compound, symmetry, system, functional, remark, result, measured
PtAu2Zn, "P4/mmm, #123", "nickel atom occupying a gold lattice site, site fraction 1/16", DFT-PBEsol, -, average DOS within approximately ±0.4 eV of the Fermi level 0.259 states/eV per atom, -
YNiIn2, Cmcm, -, DFT-r2SCAN, -, cell volume per atom 20.6 Å³ per atom, volume = 20.52 Å³/atom (diffraction)
BeZn2STe2, P63mc, "(10-10) surface, 3.5 Å film", DFT-HSE06, -, calculated band gap 2.94 eV, -
Hf5ZrN5, "C2/m, #12", "neutral vacancy on the nitrogen sublattice (site 1 of 3), periodic cell with 33 atoms", r2SCAN+SOC, -, average DOS within approximately ±0.4 eV of the Fermi level 0.366 states/eV per atom, -
CuAl2-type AgIn2, -, "hafnium atom occupying an indium lattice site, site fraction 1/16", DFT (LDA), doubtful: it includes the strain energy of another functional's geometry, substitutional energy 0.50 eV, -
La4BiAs2Te, "P2/m, #10", -, DFT-r2SCAN, -, average DOS within approximately ±0.4 eV of the Fermi level 0.330 states/eV per atom, -
SrMgCu2, "P63/mmc, #194", "neutral copper self-interstitial, periodic cell with 32 atoms", DFT-r2SCAN, -, average DOS within approximately ±0.4 eV of the Fermi level 0.447 states/eV per atom, -
Ba3Ca3As2P4, P-62m, "Sb substituting for As, 1 in 6", DFT-r2SCAN, -, substitutional energy 0.31 eV, -
HfZr2TiS8, "Pm, #6", "atomically thin sheet, 2 layers thick", HSE06+D3, -, avg. NN distance rNN 2.491 Å; thickness between the outermost atoms 8.995 Å; mean interlayer distance 6.032 Å, -
NiAu8, "I4/mmm, #139", "(001)-oriented surface, 8.0-Å-thick slab", DFT-PBEsol, -, surface formation energy 1.30 J m⁻², -
ikunolite (Bi4S3), -, "neutral vacancy on the sulfur sublattice (6-fold site), Bi-rich environment, 28 atoms per supercell", PET-MAD-S 1.6 (machine-learned potential), doubtful: it includes the strain energy of another functional's geometry, defect formation enthalpy ΔHf 1.51 eV, -
TaWCr2, "P4/mmm, #123", "neutral vacancy on the chromium sublattice, 32-site supercell, all Δμ = 0 relative to the elemental phases", DFT-r2SCAN, -, defect formation enthalpy ΔHf 2.63 eV, -
RbSn2Cl5, I4/mcm, "Ga substituting for Sn, 12.5% Ga", DFT-r2SCAN, -, M_tot per cell 1.001 μ_B; maximum site-projected spin moment 0.401 μ_B, -
MgCd7Se6Te2, "C2, #5", -, OFR2, -, calculated widest band gap in the vicinity of the Fermi level 0.828 eV; calculated E_LUMO − E_HOMO 0.828 eV, -
MnPd5S, "P4/mmm, #123", "vanadium atom occupying a manganese lattice site, site fraction 1/4", BLYP, -, average DOS within approximately ±0.4 eV of the Fermi level 0.558 states/eV per atom; spin polarization around the Fermi energy 25.72 %; M_tot per cell 16.01 μ_B; maximum site-projected spin moment 4.213 μ_B, -
wolframite-type ScNbO4, P2/c, "Se substituting for O (next to 1 Nb and 2 Sc), 1 in 16", DFT-HSE06, -, calculated widest band gap in the vicinity of the Fermi level 3.502 eV; calculated E_LUMO − E_HOMO 3.502 eV, "undoped ScNbO4 (monoclinic wolframite-type, P2/c): band gap = 4.8 eV (powder, UV-vis diffuse reflectance)"
SrBi2O4, "R-3m, #166", "atomically thin sheet, layer number N = 1", rVV10, -, harmonic average of the effective mass of holes over crystal directions 0.944 m0, -
Mg2Cd2Se3Te, "R3m, #160", "neutral tellurium-on-cadmium antisite (next to 1 Se and 3 Te), 32-site supercell, all Δμ = 0 relative to the elemental phases", DFT-HSE06, doubtful: it includes the strain energy of another functional's geometry, defect formation enthalpy ΔHf 2.70 eV, -
YPdGa2, "Cmcm, #63", -, DFT-r2SCAN, -, lattice constant a 4.410 Å; length of lattice vector b 10.11 Å; c 6.576 Å, -
Li2Cu2TiS4, "I-42m, #121", "(001)-oriented surface, 5.6-Å-thick slab", DFT-HSE06, -, EA 2.11 eV, -
rock-salt YN, -, "cerium atom occupying an yttrium lattice site, site fraction 1/16", TM, -, substitutional energy 0.37 eV, -
MgZn5S5Se, "Cm, #8", "neutral sulfur self-interstitial, 36-site supercell, all Δμ = 0 relative to the elemental phases", DFT-PBEsol, -, defect formation enthalpy ΔHf 1.84 eV, -
AgBiF5, "C2/c, #15", "mercury atom occupying a silver lattice site, site fraction 1/4", DFT-r2SCAN, -, substitutional energy -0.69 eV, -
Ca2PdAu, -, "thin (010)-oriented layer, ~9 Å thick, indexed on the ordered crystal's axes, outermost Au replaced by Pt", HISS+SOC, -, average DOS within approximately ±0.2 eV of the Fermi level 0.278 states/eV per atom, -
Pt2Te3, "R-3m, #166", "palladium atom occupying a platinum lattice site (next to 6 Te), site fraction 1/16", DFT (LDA), doubtful: it includes the strain energy of another functional's geometry, substitutional energy 0.19 eV, -
Ba3Ti2S7, "I4/mmm, #139", "neutral vacancy on the barium sublattice (12-fold site), 24-site supercell, all Δμ = 0 relative to the elemental phases", DFT-r2SCAN, doubtful: the cell's symmetry or starting geometry may have kept it from a lower structure, defect formation enthalpy ΔHf 7.57 eV, -
CsBeBr3, R3m, -, r2SCAN0, -, calculated widest band gap in the vicinity of the Fermi level 6.683 eV; calculated E_LUMO − E_HOMO 6.683 eV, -
Cd3Zn2S2Te3, "R3m, #160", -, DFT-HSE06, -, calculated minimum direct band gap 0.799 eV, -
TiRh5Zn2, "I4/mmm, #139", "(100)-oriented surface, 7.8-Å-thick slab", DFT-r2SCAN, -, calculated band gap 0.00 eV, -
TaNi, "P4/nmm, #129", "(001)-oriented surface, 5.8-Å-thick slab", DFT-r2SCAN, -, E_vac − EF 4.57 eV, -
B2 ScIr, "Pm-3m, #221", "(110)-oriented surface, 11.3-Å-thick slab", HISS, doubtful, E_vac − EF 4.29 eV, -
NaAu3TiTe4, "P-43m, #215", "neutral vacancy on the titanium sublattice, periodic cell with 36 atoms", HISS, "doubtful: the moment doesn't fit the electron count, so bands are partly filled on this k-mesh", calculated widest band gap in the vicinity of the Fermi level 1.016 eV; calculated E_LUMO − E_HOMO 0.000 eV; M_tot per cell 3.486 μ_B; maximum site-projected spin moment 0.362 μ_B, -